LDA run on 3R-tungsten disulfide in R3m, two-dimensional structure, 4-layer-thick film (remark: doubtful) finished: ionization energy = 4.85 eV [experiment: WS2 (R3m): ionisation energy = 5.74 eV (film, 1 layer)]
PBEsol run on rocksalt yttrium arsenide in Fm-3m finished: atomic volume = 23.7 Å³/atom [experiment: volume = 24.21 Å³/atom (diffraction)]
PBE0@PBE run on trigonal ordered ZnS0.25Se0.5Te0.25 in P3m1 finished: theoretical E_g (direct) = 1.896 eV
r2SCAN run on monoclinic ordered Al0.25Sc0.5In0.25N in P2/m finished: atomic volume = 11.0 Å³/atom
PET-MAD-S 1.6 (machine-learned potential) run on hexagonal ClMg2MoN2 in P-6m2, substitutional tungsten impurity at the molybdenum site, 1 out of 4 finished: ΔE_sub = 0.15 eV
rev-vdW-DF2 run on KSnAs in P63mc, (10-10) surface, 10.7 Å film finished: workfunction = 3.21 eV
LDA run on MgZn4S5 in R3m, (11-20) surface, 7.6 Å film finished: ionization energy = 6.23 eV
PBE+D3(BJ) run on trigonal Hf2Se6Zr in P-3m1, substitutional phosphorus impurity at the selenium site (site 2 of 3), x_P = 16.7% finished: theoretical HOMO-LUMO gap = 0.000 eV
PBE run on θ-aluminum oxide, (0 0 1) surface plane, film thickness 5.5 Å finished: theoretical E_g (direct) = 3.112 eV [experiment: bulk Al2O3 (sapphire, R-3c): band gap = 9.0 eV]
vdW-DF-cx run on rhombohedral BiLi2NbO6 in R-3, (11-20) surface plane, film thickness 7.7 Å finished: ionization energy = 6.99 eV
PBE run on bcc potassium finished: a-axis length = 5.237 Å, density = 0.904 g cm⁻³, average nearest-neighbour interatomic distance = 4.536 Å, shortest interatomic contact = 4.536 Å [experiment: a = 5.334 Å (bcc), density = 0.862 g/cm³ (at STP)]
LDA run on BaCdOSe in Pm (remark: doubtful: it includes the strain energy of another functional's geometry) finished: ΔH_f = -1.61 eV per atom